Simulation summary

compound  symmetry  theory  remark  result  observed
TiTcO4  C2/m, #12  r2SCAN meta-GGA  -  largest atomic magnetic moment 1.28 μ_B; magnetisation μ0M 0.00 T; ferromagnetic stabilization energy relative to the lowest competing magnetic order -198 meV per magnetic atom  -
BaZrNbSe5  P-6, #174  r2SCAN meta-GGA  -  largest atomic magnetic moment 0.61 μ_B; magnetisation μ0M 0.05 T; unsigned degree of spin polarisation at EF 89 %; ferromagnetic stabilization energy relative to the lowest competing magnetic order 7 meV per magnetic atom  -
Mo2O3  R-3c, #167  r²SCAN+U  -  largest atomic magnetic moment 1.71 μ_B; magnetisation μ0M 0.00 T; ferromagnetic stabilization energy relative to the lowest competing magnetic order -344 meV per magnetic atom  -
TmMnC  P42/mmc  r2SCAN meta-GGA  4f moments left out  largest atomic magnetic moment 2.84 μ_B; magnetisation μ0M 0.00 T; unsigned degree of spin polarisation at EF 0.00 %; ferromagnetic stabilization energy relative to the lowest competing magnetic order -152 meV per magnetic atom  -
V2MoS6  P3m1  r²SCAN+rVV10  the magnetic order is undecided  largest atomic magnetic moment 0.90 μ_B; magnetisation μ0M 0.14 T; unsigned degree of spin polarisation at EF 53 %; ferromagnetic stabilization energy relative to the lowest competing magnetic order 0.0 meV per magnetic atom  -
Mn2VTe5  P-1, #2  r²SCAN+rVV10  -  largest atomic magnetic moment 4.03 μ_B; magnetisation μ0M 0.51 T; unsigned degree of spin polarisation at EF 83 %; ferromagnetic stabilization energy relative to the lowest competing magnetic order 28 meV per magnetic atom  -
CoNi2In5  C222, #21  r2SCAN meta-GGA  the magnetic order is undecided  largest atomic magnetic moment 1.74 μ_B; magnetisation μ0M 0.13 T; unsigned degree of spin polarisation at EF 5 %; ferromagnetic stabilization energy relative to the lowest competing magnetic order 0.0 meV per magnetic atom  -
Li4CrNbW2O12  P1, #1  r²SCAN+U  -  largest atomic magnetic moment 2.39 μ_B; magnetisation μ0M 0.00 T; ferromagnetic stabilization energy relative to the lowest competing magnetic order -4 meV per magnetic atom  -
HfMnB4  Cmmm, #65  r2SCAN meta-GGA  -  largest atomic magnetic moment 1.74 μ_B; magnetisation μ0M 0.00 T; unsigned degree of spin polarisation at EF 0.00 %; ferromagnetic stabilization energy relative to the lowest competing magnetic order -29 meV per magnetic atom  -
Cr2ZnGe  P21/m, #11  r2SCAN meta-GGA  -  largest atomic magnetic moment 3.27 μ_B; magnetisation μ0M 0.00 T; unsigned degree of spin polarisation at EF 0.00 %; ferromagnetic stabilization energy relative to the lowest competing magnetic order -286 meV per magnetic atom  -
LiTi2Te4  R-3m  r²SCAN+rVV10  the magnetic order is undecided  largest atomic magnetic moment 0.66 μ_B; magnetisation μ0M 0.06 T; unsigned degree of spin polarisation at EF 99 %; ferromagnetic stabilization energy relative to the lowest competing magnetic order 4 meV per magnetic atom  -
SrCoMoN3  C2/m, #12  r2SCAN meta-GGA  the magnetic order is undecided  largest atomic magnetic moment 1.75 μ_B; magnetisation μ0M 0.02 T; unsigned degree of spin polarisation at EF 60 %  -
MnIn2Te3Se  Pmm2  r²SCAN+rVV10  -  largest atomic magnetic moment 4.33 μ_B; magnetisation μ0M 0.00 T; ferromagnetic stabilization energy relative to the lowest competing magnetic order -85 meV per magnetic atom  -
BaZrO2  P4mm, #99  r2SCAN meta-GGA  -  largest atomic magnetic moment 0.12 μ_B; magnetisation μ0M 0.00 T; unsigned degree of spin polarisation at EF 10 %; ferromagnetic stabilization energy relative to the lowest competing magnetic order 233 meV per magnetic atom  -
BaCuFeO3  I4mm, #107  r²SCAN+U  -  largest atomic magnetic moment 3.72 μ_B; magnetisation μ0M 0.00 T; ferromagnetic stabilization energy relative to the lowest competing magnetic order -156 meV per magnetic atom  -
La4Ni3O10  I4/mmm  r2SCAN meta-GGA  the magnetic order is undecided  largest atomic magnetic moment 1.27 μ_B; magnetisation μ0M 0.05 T; unsigned degree of spin polarisation at EF 24 %; ferromagnetic stabilization energy relative to the lowest competing magnetic order -6 meV per magnetic atom  -
Ba5CAs2  C2/m  r2SCAN meta-GGA  the magnetic order is undecided  largest atomic magnetic moment 0.04 μ_B; magnetisation μ0M 0.03 T; unsigned degree of spin polarisation at EF 35 %  -
AgFeF5  P-1, #2  r²SCAN+U  -  largest atomic magnetic moment 4.02 μ_B; magnetisation μ0M 0.00 T; ferromagnetic stabilization energy relative to the lowest competing magnetic order -25 meV per magnetic atom  -
FeZnP2  P63/mmc  r2SCAN meta-GGA  -  largest atomic magnetic moment 2.27 μ_B; magnetisation μ0M 0.00 T; unsigned degree of spin polarisation at EF 0.00 %; ferromagnetic stabilization energy relative to the lowest competing magnetic order -55 meV per magnetic atom  -
LaTi3O6  P-1, #2  r²SCAN+U  -  largest atomic magnetic moment 0.82 μ_B; magnetisation μ0M 0.00 T  -
Y2ZnNiSe5  C2/m, #12  r²SCAN+rVV10  -  largest atomic magnetic moment 1.09 μ_B; magnetisation μ0M 0.00 T; unsigned degree of spin polarisation at EF 0.00 %; ferromagnetic stabilization energy relative to the lowest competing magnetic order -19 meV per magnetic atom  -
Cr2Sn2S5  P2/c, #13  r²SCAN+rVV10  -  largest atomic magnetic moment 2.72 μ_B; magnetisation μ0M 0.00 T; ferromagnetic stabilization energy relative to the lowest competing magnetic order -1 meV per magnetic atom  -
Y2ZnRuO6  P21/c, #14  HSE06 hybrid DFT  -  largest atomic magnetic moment 1.16 μ_B; magnetisation μ0M 0.00 T; ferromagnetic stabilization energy relative to the lowest competing magnetic order -3 meV per magnetic atom  -
HoCoFeCl7  C2/m  r²SCAN+U+rVV10  4f moments left out; the magnetic order is undecided  largest atomic magnetic moment 3.62 μ_B; magnetisation μ0M 0.00 T; ferromagnetic stabilization energy relative to the lowest competing magnetic order -1 meV per magnetic atom  -
Sc20Mn3Ni4  Amm2, #38  r2SCAN meta-GGA  the magnetic order is undecided  largest atomic magnetic moment 3.87 μ_B; magnetisation μ0M 0.00 T; unsigned degree of spin polarisation at EF 0.00 %; ferromagnetic stabilization energy relative to the lowest competing magnetic order -73.1 meV per magnetic atom  -
VO2  F-43m, #216  r²SCAN+U  -  largest atomic magnetic moment 1.23 μ_B; magnetisation μ0M 0.17 T; ferromagnetic stabilization energy relative to the lowest competing magnetic order 10 meV per magnetic atom  -
Cu2MnHfS4  C2/c, #15  r²SCAN+rVV10  -  largest atomic magnetic moment 4.26 μ_B; magnetisation μ0M 0.00 T; ferromagnetic stabilization energy relative to the lowest competing magnetic order -22.8 meV per magnetic atom  -
BaMnGe  P4/nmm  r2SCAN meta-GGA  -  largest atomic magnetic moment 4.09 μ_B; magnetisation μ0M 0.00 T; unsigned degree of spin polarisation at EF 0.00 %; ferromagnetic stabilization energy relative to the lowest competing magnetic order -231 meV per magnetic atom  ordered moment = 3.7 μB (for Mn, by neutron diffraction)
FeCN3H6S2  P21/c, #14  r²SCAN+rVV10  -  largest atomic magnetic moment 3.27 μ_B; magnetisation μ0M 0.00 T; ferromagnetic stabilization energy relative to the lowest competing magnetic order -586 meV per magnetic atom  -
VB2O4  P21/c  r²SCAN+U  -  largest atomic magnetic moment 2.24 μ_B; magnetisation μ0M 0.00 T; ferromagnetic stabilization energy relative to the lowest competing magnetic order -11 meV per magnetic atom  -
CaMnSiO5  C2/c, #15  r²SCAN+U  -  largest atomic magnetic moment 2.46 μ_B; magnetisation μ0M 0.00 T; ferromagnetic stabilization energy relative to the lowest competing magnetic order -24 meV per magnetic atom  -
Ba3Ni2O5  P4/mmm, #123  r²SCAN+U  -  largest atomic magnetic moment 1.62 μ_B; magnetisation μ0M 0.00 T; ferromagnetic stabilization energy relative to the lowest competing magnetic order -111 meV per magnetic atom  -